compound	symmetry	system	functional	remark	result	measured
Al2Th3	P4/mbm	ε_biax = +1.5% in the (001) plane	DFT-PBEsol	-	volume 27 A^3/atom	-
1T-titanium diselenide	P-3m1	+3% equibiaxial strain in (0001), other strain components zero	PBE+D3(BJ)	without LO-TO splitting	highest-frequency Γ mode without LO–TO splitting 288 cm⁻¹	-
Ni3PdSi4	Pm	-	MACE-MPA-0 (machine-learned potential)	-	frequency of the lowest Γ-point optical mode (negative values denote imaginary frequencies) 117.2 cm⁻¹	-
In4GaScN6	Cm	-	PET-MAD-S 1.6 (machine-learned potential)	-	frequency of the lowest Γ-point optical mode (negative values denote imaginary frequencies) 99.40 cm⁻¹	-
GeO8Si2Ti	P-1	-	DFT-PBEsol	-	compression modulus 258 GPa	-
AlInP2	P-4m2	+2.4% uniaxial strain parallel to [001]	DFT-PBEsol	-	strain averaged over the two transverse directions -0.809 %	-
Sn4C9Si3	P3m1	-	DFT-PBEsol	-	density ρ 5.564 g/cm3; average nearest-neighbour interatomic distance 1.861 Å; a 2.932 Å; unit cell dimension c 26.74 Å; avg. NN distance at the C site (4 neighbors) 1.833 Å	-
rutile stannic oxide	-	-	optB88-vdW	-	volume 13 A^3/atom	volume = 11.91 Å³/atom (diffraction)
ZrCl (zirconium monochloride)	F-43m	-	PBE+D3(BJ)	-	volume 23 A^3/atom	ZrCl (R-3m): volume = 22.37 Å³/atom (diffraction)
CuPt-ordered AlAs2Ga	R3m	+1.5% uniaxial strain parallel to [0001]	DFT (LDA)	-	harmonic average of the effective mass of holes over crystal directions 0.134 mₑ; E(ε) − E(0) 2.075 meV/atom; uniaxial tensile stress (negative in compression) 1.956 GPa	-
CrGe2S3	Immm	+2.4% strain along [001], no Poisson relaxation	DFT-PBEsol	-	average nearest-neighbour interatomic distance 2.561 Å; smallest first-neighbour distance of germanium 2.619 Å; maximum distance from Ge to its first-shell neighbors 2.780 Å	-
CLi4O6V	C2	-	DFT-PBEsol	doubtful	electron band mass 6.00 mₑ	-
Ga2SeTe	R3m	-	PET-OMat-S+D3(BJ) (machine-learned potential)	-	formation enthalpy -0.4 eV per atom	-
Br4LaNd	-	atomically thin sheet, isotropic in-plane strain of +6%	DFT-PBEsol	-	electron work function 3.9 eV	-
Ge4Si3Ta	P-43m	-	DFT-PBE	-	frequency of the lowest Γ-point optical mode (negative values denote imaginary frequencies) 65.01 cm⁻¹	-
Tl2MnAlO4	Imma	-	DFT (r2SCAN)	-	largest local magnetic moment (spin contribution) 4.460 μB	-
MoO8ReW2	-	atomically thin sheet, isotropic in-plane strain of +1.5%	MACE-MPA-0 (machine-learned potential)	-	E(ε) − E(0) 7.726 meV/atom; average in-plane stress σ2D (+ tensile, − compressive) 3.251 N/m	-
CoMn2Ru	Pmmm	using the Mn2FeCo cell parameters	DFT-PBE	-	net magnetic moment μ 1.1 μ_B/atom	-
C2Hf3N2Zr	C2/m	ε_biax = -2.4% in the (001) plane	PET-OMat-S (machine-learned potential)	-	E(ε) − E(0) 24.44 meV/atom; average in-plane stress (tensile positive) -13.86 GPa	-
MoS4W	Pmma	at p = 2 GPa	optB88-vdW	-	harmonic average of the effective mass of holes over crystal directions 0.620 mₑ	-
MnFePtPd	Pmmm	-	r2SCAN+rVV10	-	net magnetic moment μ 0.0 μ_B/atom	-
BaMn2P2	I4/mmm	-	DFT-PBEsol	not the ground state	average DOS within approximately ±0.2 eV of the Fermi level 0.909 states/eV per atom; largest local magnetic moment (spin contribution) 2.365 μB	ordered moment = 4.2 μB (ThCr2Si2-type tetragonal, powder, for Mn, neutron diffraction)
C5Si5SnTa	P3	+3% strain along [11-20], no Poisson relaxation	DFT-PBEsol	-	average DOS within approximately ±0.4 eV of the Fermi level 0.224 states/eV per atom	-
SSeTi	-	atomically thin sheet	hybrid DFT (HSE06)	-	calculated direct band gap 1.440 eV	-
TaGe	F-43m	-	DFT-PBE	-	density ρ 8.413 g/cm3; average nearest-neighbour interatomic distance 2.533 Å; a 5.850 Å; avg. NN distance at the Ta site (4 neighbors) 2.533 Å	-
AlN (aluminum nitride)	-	+2% equibiaxial strain in (0001), other strain components zero	GW (G₀W₀@LDA)	-	calculated band gap Eg 5.2 eV	unstrained AlN (wurtzite, P63mc): band gap = 6.1 eV (0 K)
AlAs3Ga2	P3m1	-	PBE0@PBE	-	calculated band gap Eg 2.2 eV	-
GeSi	I-4m2	-	GFN1-xTB (tight binding)	-	compression modulus 79 GPa	-
La2NbO8Ta	P2	-	MACE-MPA-0+D3(BJ) (machine-learned potential)	-	volume 14 A^3/atom	-
N2NbV	Pmm2	-	DFT-PBEsol	without LO-TO splitting	highest-frequency Γ mode without LO–TO splitting 632 cm⁻¹	-
BNiSi2Ti5	Amm2	ε_biax = +2% in the (001) plane	WC	-	volume 14 A^3/atom	-
SrPbSe2	R-3m	on the lattice of CaPbSe2	DFT (LDA)	without LO-TO splitting	highest-frequency Γ mode without LO–TO splitting 170 cm⁻¹	-